Compound, Symmetry, System, Functional, Result, experiment
Sn2BaS5, Pccn, cell and ions relaxed in r2SCAN+rVV10, CAM-B3LYP, calculated band-gap energy 5.09 eV, "Sn2BaS5 (orthorhombic): band gap = 2.35 eV (single crystal, approximate value)"
monoclinic NiNaO2, -, -, BLYP, cell volume per atom 10.6 Å³/atom, volume = 9.98 Å³/atom (diffraction)
MgIn2S4, Imma, on the r2SCAN structure, QSGW with the vertex, calculated band-gap energy 2.41 eV, -
c-Hf3N4, -, -, LAK, ΔEf -1.68 eV/atom, -
LiF, Fm-3m, -, "PET-OMat, Reuss's bound at 300 K, on a structure that the potential relaxed and DFT didn't", bulk modulus B 58 GPa, "bulk modulus = 66.51 GPa (NaCl structure, ultrasonic)"
Cu12Sb4S13 tetrahedrite, -, -, HSE06+D3, net magnetic moment μ 0.07 μB/atom, -
monoclinic Cu2GeS3, Cc, -, SCAN, bulk modulus B 84 GPa, -
orthorhombic BaBr2, -, -, DFT (r2SCAN), cell volume per atom 34.9 Å³/atom, volume = 33.90 Å³/atom (diffraction)
rock-salt YSb, Fm-3m, -, PBE+D3, orientation-averaged shear modulus G 38.2 GPa; isotropic Young's modulus 95.9 GPa; effective isotropic Poisson ratio 0.256; C11 167 GPa; C12 14.8 GPa; C13 14.8 GPa, -
BaV2O8Se, Pnma, -, vdW-DF2, calculated band-gap energy 1.73 eV, "band gap = 2.13 eV (powder, UV-vis diffuse reflectance)"
chalcopyrite ZnSiP2, -, -, HSE06+D3, calculated smallest direct gap 1.92 eV, smallest direct gap = 2.96 eV (298 K)
C16 Al2Cu, -, -, BLYP, bulk modulus B 80 GPa, "bulk modulus = 113.4 GPa (4.2 K, ultrasonic pulse-echo)"
Mn5Si3-type Ti5Si3, -, -, SCAN, cell volume per atom 15.3 Å³/atom, volume = 15.57 Å³/atom (diffraction)
rock-salt BaSe, Fm-3m, -, PBE0, ΔEf -2.33 eV/atom, formation enthalpy = -89 kcal/mol (298.15 K)
fcc Au, -, -, HSE06+D3, orientation-averaged shear modulus G 32.6 GPa; isotropic Young's modulus 92.3 GPa; effective isotropic Poisson ratio 0.415; C11 204 GPa; C12 170 GPa; C13 170 GPa, "shear modulus = 28.5 GPa (polycrystal, hard-drawn), Young's modulus = 82.7 GPa (wrought), Poisson's ratio = 0.42 (hard drawn), C11 = 186 GPa (fcc), C12 = 169.7 GPa (single crystal, 0 K)"
chalcopyrite GaCuS2, I-42d, -, DFT (LDA), C33 131 GPa; C44 56.8 GPa; C66 57.4 GPa, -